LDA gives Co4 Mn3 Pt3 (P3m1) (remark: doubtful: the run may have ended in a false, metastable or unconverged electronic or spin state) a net moment of 0.59 μB per atom.
r²SCAN gives Ag2 Cu9 Ni3 Pt1 (Cm) a net moment of 0.10 μB per atom.
AM05 predicts that C1 Fe2 Ni1 Zn1 (P4/mmm) (up-up-down spin configuration) has a net moment of 0.20 μB per atom.
HSE06 predicts that Co1 Fe3 Ni7 Pt1 (Pmm2) has a net moment of 1.50 μB per atom.
r²SCAN gives C15 ZrFe2 (under biaxial strain of -0.5% in the (001) plane) a net moment of 1.11 μB per atom. As measured, unstrained ZrFe2 (Fd-3m) has a saturation moment per atom of 1.047 μB (4.2 K, saturation magnetization).
HSE12 gives LaFe2Zn2C (P4/mmm) (on the lattice of LaRu2Zn2C) a net moment of 0.99 μB per atom.
r²SCAN gives Co1 Ge1 Ti1 (P-62m) a net moment of 0.16 μB per atom.
N12 gives CaRhCoP2 (I-4m2) a net moment of 0.11 μB per atom.
r²SCAN gives IrNi3Co6Al2 (P3m1) (on the lattice of IrNi3Ag6Al2) a net moment of 1.13 μB per atom.
AM05 gives Fe5Ga (P4/mmm) a net moment of 1.96 μB per atom.
r²SCAN predicts that Co2 Fe5 Pd1 (I-4m2) has a net moment of 2.23 μB per atom.
r²SCAN gives B4 Co3 Fe4 Pd1 (Amm2) a net moment of 1.11 μB per atom.
BLYP gives Ba2CrNbO6 (Fm-3m) (+1.6% uniaxial strain along [111]) (remark: not the ground state) a net moment of 0.30 μB per atom.
vdW-DF-C09 predicts that Cu2RhCo4Ni (P4/mmm) has a net moment of 1.01 μB per atom.
LDA gives Al4 Co2 Ir3 (Pmmm) (up-up-down spin configuration) a net moment of 0.13 μB per atom.
MS2 gives I6 Rb2 Ru1 (Fm-3m) a net moment of 0.22 μB per atom.
PBEsol0 gives cubic Mn3B7O13Br boracite (FM configuration) a net moment of 0.62 μB per atom.
AM05 predicts that Co8 Hf1 Nb3 Ru4 (Pm-3m) has a net moment of 0.70 μB per atom.
PBEsol+SOC gives Cl6 Cu1 Ni1 Rb2 (P-3m1) a net moment of 0.30 μB per atom.
LDA gives Fe13 Ge3 (Pm-3m) (+1.5% axial strain in the [110] direction) a net moment of 1.63 μB per atom.
HSE06 gives dibarium ferrite (P4/mmm) (remark: not the ground state) a net moment of 1.11 μB per atom.
BEEF-vdW predicts that Fe1 Ir2 (P-3m1) (FM configuration) has a net moment of 0.87 μB per atom.
WC gives Ga1 Ge1 Mn1 (P4/nmm) (under biaxial strain of +2.4% in the (001) plane) a net moment of 0.54 μB per atom. Experiment gives unstrained Ga1 Ge1 Mn1 (P4/nmm) a net moment of 0.553 μB/atom (at 4.2 K, from the saturation magnetisation).
HSE03 predicts that Co5 Ir1 Mo2 (Amm2) has a net moment of 0.82 μB per atom.